Computed values

According to r2SCAN meta-GGA, the (001) surface plane of ThPd (#62) (t_film = 11.6 Å) has a work function φ of 2.99 eV.
According to HSE03, a sheet of Sc2SeTe2 (remark: doubtful) has a valence band maximum below the vacuum level of 5.67 eV.
At the DFT (PBEsol) level, a neutral indium-site vacancy (V_{In}) in Sc2InN3 (#12) (36-site supercell) (remark: doubtful) shows a net μ_spin per cell of 0.324 Bohr magnetons and a maximum site-projected spin moment of 0.044 Bohr magnetons.
According to PET-OMAD-S+D3(BJ) (machine-learned potential), ordered Al0.75Ga0.25Te0.5Se0.25S0.25 (#156) has a modulus of rigidity (Hill average) of 16.15 GPa, an aggregate Young's modulus Y (VRH) of 41.66 GPa, an elastic stiffness coefficient c11 of 79.07 GPa, an elastic stiffness coefficient c12 of 24.46 GPa, an elastic stiffness coefficient c13 of 17.45 GPa and an elastic stiffness coefficient c33 of 39.64 GPa.
According to RPBE, the (11-20) surface plane of ScCuTe2 (#156) (t_film = 8.5 Å) has a valence band maximum below the vacuum level of 4.73 eV.
At the PBE0@PBE level, a sheet of α-GeSe (Pnma) (3 layers) shows a theoretical energy band gap of 2.02 eV. In experiments on GeSe (Pnma), the band gap is 1.26 eV (nanostructure, 4 layers, diffuse reflectance).
According to DFT (PBEsol), the (100) surface of Ca2Au2Pb (P4/mbm) (4.0 Å film) has a work function φ of 3.39 eV.
According to r²SCAN+D3(BJ), a sheet of In2GaSe3 (P1) (2 layers) has a cleavage energy E_cl of 0.26 J/m2.
At the DFT (PBEsol) level, substitutional hafnium on the yttrium site (Hf_{Y}) in YCuAsP (#129) (site fraction 1/8) shows a N(E) within ~0.4 eV of E_F of 0.179 states/eV per atom.
According to DFT (PBEsol), Pr2InGe2 (#127) has a ΔH_f of -0.72 eV per atom.
According to HSE06@PBE, the (11-20) surface plane of AlGa2As3 (#156) (t_film = 10.0 Å) has an electron affinity of 4.04 eV.
According to DFT (PBEsol), ordered Ba0.25Sr0.75F2 (#221) has a harmonic mean of the directional hole effective masses of 2.769 m_0, a modulus of rigidity (Hill average) of 31.81 GPa, an aggregate Young's modulus Y (VRH) of 82.96 GPa, a maximum zone-centre vibrational frequency of the computational cell of 354.8 cm^-1, an enthalpy of mixing ΔH_mix from the Fm-3m end members BaF2 and SrF2 of 10.92 meV per atom and a Poisson's ratio ν_H in the Hill approximation of 0.304.
According to PBEsol+D3(BJ), substitutional nitrogen on the oxygen site (N_{O}) in Li2O (#166) (biaxial ε_∥ = +2% on (111), 12.5% N) has a net μ_spin per cell of 1 Bohr magnetons and a maximum site-projected spin moment of 0.582 Bohr magnetons.
According to DFT (PBE), the (11-20) surface plane of ordered In0.4Al0.6As0.2Sb0.8 (#160) (t_film = 8.9 Å) has a γ_surf of 0.39 J/m2.
At the PBE+D3(BJ) level, a sheet of CdSnS3 (#160) (2 monolayers) shows a N(E) within ~0.2 eV of E_F of 0.262 states/eV per atom.
At the rSCAN level, the (111) surface of C (Fd-3m) (4.1 Å film, hydrogen-capped) shows a theoretical energy band gap of 3.36 eV. As measured, bulk C (diamond, Fd-3m) has a band gap of 5.48 eV (298 K).
At the PBE+D3(BJ) level, a sheet of Bi2Sb4Se3Te6 (C2/m) (2 layers) shows a valence band maximum below the vacuum level of 4.86 eV.
At the r2SCAN meta-GGA level, the (11-20) surface of SnGe (R-3m) (6.5 Å film, hydrogen-capped) shows a valence band maximum below the vacuum level of 4.82 eV.
According to r2SCAN meta-GGA, the (100) surface of PtNiAl2 (I4/mmm) (10.4 Å film) has a work function φ of 4.82 eV.
At the DFT (PBEsol) level, a sheet of ordered W0.5Mo0.5Te2 shows a unit-cell edge length a of 3.420 angstrom, a unit-cell parameter b of 6.264 angstrom and a geometric thickness (center to center of the outermost atoms) of 4.144 angstrom.
At the r²SCAN+D3(BJ) level, a neutral silicon-site vacancy (V_{Si}) in sinoite (Si2N2O) (30-atom supercell, referenced to the pure elements) (remark: doubtful: it includes the strain energy of another functional's geometry) shows an E_form of 13.31 eV.
At the PBE+D3(BJ) level, a sheet of InScTe3 (#8) (2 monolayers) shows a cleavage energy E_cl of 0.46 J/m2.
According to r²SCAN+rVV10, Ge4O2SeTe (#6) has a volume of 20.7 A^3/atom.
At the r2SCAN meta-GGA level, substitutional selenium on the nitrogen site (Se_{N}) (next to 2 Hf, 2 Ti and 2 Zr) in ordered Hf0.5Zr0.25Ti0.25N (#139) (site fraction 1/16) shows a N(E) within ~0.4 eV of E_F of 0.359 states/eV per atom.
According to SevenNet-0 (machine-learned potential), substitutional selenium on the arsenic site (Se_{As}) in ordered Ga0.5In0.5As0.5Sb0.5 (#160) (site fraction 1/7) has a substitution energy of -0.40 eV.
At the r2SCAN meta-GGA level, the (110) surface plane of SmCd (#221) (t_film = 5.5 Å) shows a theoretical energy band gap of 0.00 eV.
According to r2SCAN meta-GGA, wurtzite GaP (P63mc) has a theoretical energy band gap of 1.65 eV. In experiments on GaP (P63mc), the band gap is 2.19 eV (nanostructure, film, 10 K, photoluminescence excitation).
According to EAM (force field), AgCuAl (#107) (remark: without LO-TO splitting) has a highest-frequency Γ mode without LO–TO splitting of 249 cm^-1.
At the DFT (PBEsol) level, the (100) surface plane of ScVSi2 (#31) (t_film = 3.6 Å) (remark: doubtful: it includes the strain energy of another functional's geometry) shows a γ_surf of 1.94 J/m2.
At the DFT (PBE) level, rock-salt AgCl shows a volume of 22.1 A^3/atom. In experiments on it, the volume is 21.33 Å³/atom (diffraction).
According to DFT (PBEsol), C substituting for N (site 1 of 2) in β-Cr2N (P-31m) (1 in 9) has a N(E) within ~0.4 eV of E_F of 1.040 states/eV per atom.
At the DFT (PBE) level, the (110) surface of zinc-blende CdSe (F-43m) (4.4 Å film) shows an electron affinity of 3.89 eV. Experiment gives CdSe (wurtzite, P63mc) an electron affinity of 4.95 eV (300 K).